Simulation summary

Within LDA, B1 neodymium monotelluride is found to have a theoretical electronic band gap of 0.00 eV.

Within PBEsol, TaTiAl6 (space group C2/m) is found to have a DOS within ~0.2 eV of EF of 0.311 states/eV per atom.

Sr2TiRuO6 (space group P4/mmm) was studied in LDA, where its mean atomic volume equals 11.5 Å³/atom.

Within SevenNet-0 (machine-learned potential), Zn2GaAl3O8 (space group R-3m) is found to have a heat of formation of -2.44 eV/atom.

W3Ge2Si4 (space group Fmm2) was studied in r²SCAN, where its mean atomic volume equals 14.0 Å³/atom.

Sc3In2Al3N8 (space group Cm) (Cm order with 67% unlike pairs) was studied in LDA (remark: doubtful: it includes the strain energy of another functional's geometry), where its heat of formation equals -1.33 eV/atom.

An atomically thin sheet of BiInSeTe2 was studied in HSE06 (remark: doubtful), where its conduction band minimum below the vacuum level equals 4.24 eV.

Within PBE, GeSi9C2 (space group P3m1) is found to have a DOS within ~0.4 eV of EF of 0.093 states/eV per atom.

Within MACE-MPA-0 (machine-learned potential), Zn3TeO6 (trizinc tellurate) (space group R3) is found to have an incompressibility of 144 GPa.

PdSe (palladium monoselenide) (space group P42/m) was studied in PBEsol, where its lattice parameter along the a axis equals 6.719 Å, its length of lattice vector c equals 6.918 Å, its theoretical density equals 7.884 g/cm^3, its average distance from each atom to its closest neighbor equals 2.434 Å, its shortest Pd–neighbor distance in the first coordination shell equals 2.430 Å and its longest center-to-vertex distance in the Pd coordination polyhedron equals 2.456 Å. Experiment gives it a = 6.73, c = 6.91 Å (B34) and a density of 7.8 g/cm³.

CsIn4Se3 (space group P4/mmm) was studied in LDA, where its mean atomic volume equals 31.7 Å³/atom.

Within MACE-MPA-0 (machine-learned potential), PbMg5SeTe5 (space group P3m1) is found to have a mean atomic volume of 35.3 Å³/atom.

An atomically thin sheet of Bi2S3 (bismuth sulphide) was studied in r²SCAN, where its conduction-band effective mass equals 0.27 m₀.

Sn3GeO4 (space group Cm) was studied in rev-vdW-DF2, where its mean atomic volume equals 17.2 Å³/atom.

GeSiC2 (space group P-6m2) (+1% uniaxial strain along [0001], other dimensions held) was studied in PBE+D3(BJ), where its static dielectric constant equals 15.0.

An atomically thin sheet of Mg2GeBr6 (on the lattice of Mg2SnBr6) was studied in PBEsol, where its VBM depth below vacuum equals 6.56 eV.

Li2TaNbO6 (space group P4/m) was studied in PBE, where its incompressibility equals 147 GPa.

Within revPBE, GeSi11 (space group P-4m2) (+3.6% biaxial strain in the (001) plane) is found to have a strain energy of 25.55 meV atom⁻¹ and an average in-plane normal stress (+ tensile, − compressive) of 5.172 GPa.

Within LDA, HgZnTe2 (space group P-4m2) (remark: without LO-TO splitting) is found to have a highest-frequency Γ mode without LO–TO splitting of 181 cm-1.

Na4Mg2SeS3 (space group P1) was studied in SevenNet-l3i5 (machine-learned potential), where its mean atomic volume equals 26.1 Å³/atom.

An atomically thin sheet of VSeTe was studied in PBE (remark: doubtful), where its work function equals 4.91 eV.

Within r²SCAN, TaNbSe5 (space group Amm2) is found to have a DOS within ~0.2 eV of EF of 0.575 states/eV per atom.

Within PET-OMat-S (machine-learned potential), δ-MoN (space group P63mc) is found to have a ΔE relative to the WC-type structure of -91.67 meV atom⁻¹.

SiC (carborundum) (space group P3m1) was studied in PBEsol, where its mean atomic volume equals 10.8 Å³/atom. Experimentally, SiC (R3m) has a volume of 10.36 Å³/atom (diffraction).